Simulation summary

CuIr (Fddd, #70) / r²SCAN / average volume per atom: 13.0 Å³ per atom
GaNi$_2$AgF$_8$ (Cmmm, #65) / HSE06 / average volume per atom: 12.5 Å³ per atom
AgCuIn2Te4 (I-42m) / PET-OMat-S (machine-learned potential) / average volume per atom: 33.0 Å³ per atom
V$_3$Si (Fm$\bar{3}$m, #225) / PBEsol / average volume per atom: 12.6 Å³ per atom; vs expt.: V3Si (Pm-3n): volume 13.24 Å³/atom (diffraction)